According to DFT-PBEsol, RuPd$_3$ [Pm-3m, cubic] has a mean atomic volume of 14.2 Å³ per atom. According to PET-MAD-S 1.6 (machine-learned potential), Ga$_3$P$_2$Sb [I-4m2, tetragonal] has a mean atomic volume of 22.9 Å³ per atom. Experimentally, Au (Fm-3m) has a volume of 16.88 Å³/atom (293 K, diffraction). According to DFT-r2SCAN, Au [I4/mmm, tetragonal] has a mean atomic volume of 17.5 Å³ per atom. Experimentally, K3Sb (Fm-3m) has a volume of 38.29 Å³/atom (diffraction). At the MACE-MPA-0 (machine-learned potential) level, cubic K$_3$Sb shows a mean atomic volume of 37.5 Å³ per atom. At the optB86b-vdW+U level, BeZnSeTe [P3m1, trigonal] (under biaxial strain of -0.5% in the (0001) plane) shows a mean atomic volume of 22.4 Å³ per atom. In experiments on GaAs (F-43m), the volume is 22.59 Å³/atom (diffraction). According to DFT-PBE, ZB GaAs has a mean atomic volume of 23.7 Å³ per atom. According to DFT-r2SCAN, NiAl$_2$ [P-3m1, trigonal] has a mean atomic volume of 13.5 Å³ per atom. Measurements on SiC (R3m) find a volume of 10.35 Å³/atom (diffraction). According to PET-OMAD-S (machine-learned potential), SiC [Imm2] has a mean atomic volume of 11.2 Å³ per atom. When K2NaRhF6 (Fm-3m) is measured, the volume is 14.62 Å³/atom (diffraction). At the DFT-PBEsol level, K2NaRhF6 [Fm-3m] shows a mean atomic volume of 14.6 Å³ per atom. According to WC, half-Heusler TiCoSb [F-43m] (+2.4% biaxial strain in the (001) plane) has a mean atomic volume of 17.2 Å³ per atom. According to DFT-r2SCAN, TaNbC$_2$ [P4/mmm, tetragonal] has a mean atomic volume of 11.2 Å³ per atom. According to DFT-PBEsol, GaAl$_2$N$_3$ [P3m1, trigonal] (under biaxial strain of -2% in the (0001) plane) has a mean atomic volume of 10.4 Å³ per atom. According to RPBE, SnGeSSe [R3m, rhombohedral] (under biaxial strain of -1.5% in the (0001) plane) has a mean atomic volume of 26.3 Å³ per atom. As measured, ZnO (P63mc) at ambient pressure has a volume of 11.90 Å³/atom (293 K, diffraction). According to DFT (LDA), wurtzite ZnO [P6$_3$mc, hexagonal] (at a pressure of 2 GPa) has a mean atomic volume of 11.1 Å³ per atom. In the lab, BaAlGeH (P3m1) shows a volume of 21.32 Å³/atom (300 K, diffraction). At the DFT-PBEsol level, BaAlGeH [P3m1, trigonal] shows a mean atomic volume of 20.7 Å³ per atom. At the DFT-PBEsol level, NaLi$_2$Sb [Fm-3m, cubic] shows a mean atomic volume of 19.5 Å³ per atom.